compound & space group & system & functional & average volume per atom [Å^3/atom] & lab value \\
\hline
Bi₂KNaO₁₂Ti₄ & #38 & - & SevenNet-0 (machine-learned potential) & 13.8 & - \\
BaPtIrSi2 & I-4m2 & - & MS0 & 21.0 & - \\
CrNbZn₄ & #216 & - & DFT-PBEsol & 13.8 & - \\
O₄SbSn & #119 & - & MACE-MPA-0 (machine-learned potential) & 14.9 & - \\
IrNiRhRu & #35 & - & DFT-PBEsol & 13.3 & - \\
RhRuTi₄ & #123 & - & DFT-r2SCAN & 15.2 & - \\
C₆H₁₆ClN & #159 & P = 2 GPa & CHGNet 0.3.0+D3(BJ) (machine-learned potential) & 7.0 & C6H16ClN (P31c) at ambient pressure: volume = 8.60 Å³/atom (120 K, diffraction) \\
O₂Sn & #227 & under uniaxial strain of -2.4% in the [110] direction & DFT-r2SCAN & 14.7 & unstrained O2Sn (P42/mnm): volume = 11.91 Å³/atom (diffraction) \\